DFT results

crystal	space group	case	method	remark	volume per atom [Å3/atom]	expt.
Na4PNF2	P3m1	pressurized to 6 GPa	SevenNet-l3i5 (machine-learned potential)	-	14.2	-
PbZrO3	Amm2	-	PET-OMat-S (machine-learned potential)	-	15.0	volume 14.36 Å³/atom (diffraction)
BaSrCa2Ti4O12	I4/mmm	(001) plane strained biaxially by +1%	CHGNet 0.3.0 (machine-learned potential)	-	12.4	-
Sc4AlN5	I4/mmm	pressurized to 10 GPa	DFT-r2SCAN	-	10.4	-
GdCuGa2	Cmmm	-	DFT-PBE	-	19.1	-
InGaNSb	P3m1	(0001) plane strained biaxially by -2%	MACE-MPA-0 (machine-learned potential)	-	21.9	-
ZrPtS4	P2/m	-	PET-OMat-S+D3(BJ) (machine-learned potential)	-	19.9	-
ZnWO4	F-43m	-	DFT-PBEsol	-	25.9	ZnWO4 (P2/c): volume 11.07 Å³/atom (293 K, diffraction)
SnGeC14	P-4m2	(001) plane strained biaxially by -0.5%	GFN1-xTB (tight binding)	-	7.3	-
YHf2Zr	Pmm2	-	DFT-PBEsol	-	23.6	-
NbSiC2	P3m1	(0001) plane strained biaxially by -1%	DFT-r2SCAN	-	12.1	-
wurtzite AlSb	P63mc	-	PBEsol+D3	-	29.2	AlSb (F-43m): volume 28.86 Å³/atom (diffraction)
SnSi3C2Ge2	P3m1	-	GFN1-xTB (tight binding)	-	16.6	-
CsCl-type CoGa	-	-	DFT-PBEsol	-	11.6	volume 11.98 Å³/atom (diffraction)
Y2SiGeO7	Cm	-	DFT-PBEsol	-	13.5	-
Pb8SeTe7	C2/m	uniaxially strained by -0.8% along [010]	PET-MAD-S 1.6 (machine-learned potential)	-	34.4	-
Y3Al2	P42/mnm	-	SevenNet-l3i5 (machine-learned potential)	-	26.0	-
MnFe3	Pm-3m	(001) plane strained biaxially by +1%	DFT-PBE	doubtful	10.6	-
Na2TaNbO6	R3	-	SevenNet-l3i5 (machine-learned potential)	-	12.4	-
zinc-blende GaSb	F-43m	-1.6% uniaxial strain along [001]	DFT-PBEsol	-	28.4	-
Ta2WTiSi4	Pmm2	-	DFT-r2SCAN	-	15.3	-
alpha-Ga2O3	-	uniaxially strained by +1% along [0001]	DFT-PBEsol	-	9.7	unstrained Ga2O3 (C2/m): volume 10.44 Å³/atom (273 K, diffraction)
AlB7P8	P-6m2	pressurized to 6 GPa	GFN1-xTB (tight binding)	-	14.5	-
bct In	-	-	SevenNet-0 (machine-learned potential)	doubtful	27.7	volume 26.14 Å³/atom (diffraction)